Task: estimate the PBE result for zirconium silicate (P-42_1m).
Answer: mean atomic volume 10 Å3/atom
Experiment gives ZrSiO4 (I41/amd) a volume of 10.90 Å³/atom (diffraction).